Computed values

| Crystal | Symmetry | Case | Theory | Remark | Highest zone-center phonon frequency [cm⁻¹] | expt. |
|---|---|---|---|---|---|---|
| Ba₂Mg₂SeS₃ | Pmm2, #25 | -1% uniaxial strain parallel to [001] | r²SCAN | without LO-TO splitting | 339 | - |
| K₂GeSeTe | P2₁/m, #11 | - | r²SCAN | without LO-TO splitting | 260 | - |
| β-Cu2HgI4 | I-42m | +3% uniaxial strain along [001] | GGA-PBEsol | without LO-TO splitting | 152 | - |
| copper nitride (Cu₃N) | P6₃22, #182 | in the unit cell of Ni₃N | GGA-PBEsol | without LO-TO splitting | 633 | Cu3N (cubic anti-ReO3, Pm-3m): highest zone-centre phonon 629.1 cm⁻¹ (film, FTIR reflectivity and transmissivity) |
| Ca₂Cd₃Se₄Te | Cm, #8 | uniaxial strain ∥ [100]: +2.25%, transverse dimensions constant | r²SCAN | without LO-TO splitting | 197 | - |
| Sc2InGaN4 | Pm | - | GGA-PBEsol | without LO-TO splitting | 641 | - |
| cadmium tin zinc selenide (Cd₂Sn₂ZnSe₅) | R3m, #160 | - | PET-MAD-S 1.6 (machine-learned potential) | without LO-TO splitting | 205 | - |
| barium lead oxide (BaPb₃O₄) | I4mm, #107 | in the unit cell of SrPb₃O₄ | HSE | without LO-TO splitting | 486 | - |
| nickel tin nitride (Ni₃SnN) | Pm3̄m, #221 | biaxially strained by +1.5% in the (111) plane | optB88-vdW | without LO-TO splitting | 473 | - |
| molybdenum tantalum carbide (MoTaC₂) | P6₃/mmc, #194 | - | GGA-PBEsol | without LO-TO splitting | 698 | - |
| cesium zinc indium fluoride (CsZnInF₆) | P312, #149 | - | GGA-PBEsol | without LO-TO splitting | 466 | - |
| KTl2TaO4 | Cm | -0.5% biaxial strain in the (001) plane | GGA-PBEsol | without LO-TO splitting | 835 | - |